DFT results

ZnSnO3 (space group R32) by HSE06@PBE => calculated E$_{gap}$ 2.75 eV [experimental value: ZnSnO3 (phase not stated): band gap 3.5 eV (1e+20 carriers per cm³)]
BeCu$_2$ (space group #227) by DFT (r2SCAN) => calculated E$_{gap}$ 0.00 eV
CdPbSSe (space group #160), in the CdHgSSe lattice by LAK => calculated E$_{gap}$ 1.12 eV
W3MoS8 (space group Pmm2), -0.8% biaxial strain in the (010) plane by HSE06@PBE => calculated E$_{gap}$ 1.34 eV [experimental value: Mo0.25W0.75S2 (alloy, P63/mmc): optical gap 1.9 eV (1 layer, reflectance contrast at room temperature)]